Relaxed structures from a DFT study of Er on Ti's site in PbTiO3 (P4mm)

They can include metastable forms and reference structures, such as a clean host or a free molecule. Learned potentials proposed many of the starting structures, and made any amorphous part.

A periodic cell (ErO36Pb12Ti11, atomic moments summing to 0.9 μB), relaxed in r2SCAN with forces of up to 0.15 eV/Å left:
60
Lattice="7.6846 -3.8423 4.4826 3.8423 7.6846 -4.4826 -3.8423 7.6846 4.4826" pbc="T T T"
O 3.826 5.739 -2.844
Ti 5.766 5.754 -2.425
O 5.815 5.842 -0.652
O 1.942 1.964 -0.556
O 1.927 5.823 -0.629
O 1.885 9.59 -0.619
Pb 7.667 3.848 0.028
Pb 11.469 3.814 0.045
Pb -0.045 3.873 0.053
Pb 3.859 3.868 0.058
Pb -0.019 7.695 0.1
Pb 3.844 7.673 0.105
Pb -0.027 11.513 0.07
Pb 3.842 11.542 0.121
Pb 7.617 7.73 0.244
O 1.924 -0.133 1.506
O 3.989 1.929 1.527
O 5.779 -0.015 1.643
O -0.15 1.934 1.577
O 7.689 1.897 1.648
O 9.556 3.837 1.63
O 1.947 3.989 1.571
O 7.649 5.786 1.621
O 1.911 7.698 1.635
O 1.934 11.505 1.623
O 5.8 3.855 1.678
O -0.009 5.771 1.674
O 3.867 5.803 1.667
O -0.009 9.604 1.687
O 3.837 9.586 1.666
O 5.79 7.656 1.782
Er 1.932 1.915 2.137
Ti 5.788 1.917 2.107
Ti 9.598 1.928 2.101
Ti 9.562 5.743 2.099
Ti 1.925 5.791 2.121
Ti 1.921 9.603 2.102
Ti 5.752 9.611 2.097
Ti 5.742 5.735 2.167
O 5.656 -1.849 3.882
O 5.713 1.887 3.883
O -1.857 5.657 3.916
O 5.768 5.717 3.93
O 1.935 5.753 3.888
O 1.978 9.604 3.855
O 5.738 9.607 3.885
O 2.104 1.751 4.251
Pb 0.043 7.672 4.515
Pb 3.864 7.687 4.562
Pb 3.857 3.843 4.651
O 5.706 0.021 6.112
O 0.019 5.719 6.084
O 5.766 3.844 6.22
O 1.92 3.85 6.199
O 3.844 5.749 6.208
O 5.751 7.675 6.168
O 3.872 1.932 6.277
Ti 5.787 1.921 6.647
Ti 1.909 5.789 6.607
Ti 5.761 5.776 6.648
